Computed values

At the r²SCAN level, LiZrRuP (lithium zirconium ruthenium phosphide) (space group No. 216) shows an atomic volume of 14.1 Å³/atom. Experimentally, MnPd2In (Fm-3m) has an ordered moment of 4.3 μB (powder, for Mn, neutron diffraction). At the LAK level, L21 MnPd<sub>2</sub>In shows a density of states N(E) averaged over approximately E<sub>F</sub> ± 0.2 eV of 0.412 states/eV per atom, an avg. Fermi velocity v<sub>F</sub> of 8.730 10⁵ m/s, a spin polarization P close to the Fermi level of -15.43 % and a largest on-site spin moment of 4.261 Bohr magnetons. At the HSE level, cubic double perovskite Sr<sub>2</sub>AlNbO<sub>6</sub> (+1% biaxial strain in the (110) plane) shows a theoretical minimum direct energy gap of 4.419 eV. Experimentally, unstrained Se (P3221) has a volume of 27.10 Å³/atom (diffraction). According to PBEsol+D3(BJ), trigonal Se (-1% biaxial strain in the (10-10) plane) has an atomic volume of 22.1 Å³/atom. At the r²SCAN level, In4AlN5 (space group Imm2) shows a ΔE<sub>f</sub> of -0.35 eV atom⁻¹. At the r²SCAN level, La<sub>3</sub>SnO (lanthanum tin oxide) (space group No. 221) (+1.6% biaxial strain in the (001) plane, other dimensions held) (remark: without LO-TO splitting) shows a highest phonon wavenumber at q = 0 (without LO–TO splitting) of 327 1/cm. As measured, MgSe (zinc blende, F-43m) at ambient pressure has a band gap of 4.05 eV (300 K). According to r2SCANh, zinc-blende MgSe (space group No. 216) (at 0.5 GPa) has a theoretical minimum direct energy gap of 3.927 eV. According to PET-OMat-S (machine-learned potential), the Hf-Cu-Zn compound HfCu<sub>4</sub>Zn (space group No. 216) has a minimum optical phonon frequency ω<sub>min</sub> at the Γ point (imaginary modes negative) of 91.68 1/cm.